First-principles data

cubic Ba2EuO6Sb in Fm-3m / r2SCAN / net magnetic moment: 0.60 μB/atom
rhombohedral Ni2O6Sr3 in R-3c / r2SCAN+U / net magnetic moment: 0.18 μB/atom
trigonal AgIrO6Te in P-31c / r2SCAN / net magnetic moment: 0.00 μB/atom
GdNiO3 in Pnma / r2SCAN+U / net magnetic moment: 1.60 μB/atom; vs measured: saturation moment per atom 1.5 μB (powder, in a saturating field, 2 K, magnetization to 14 T)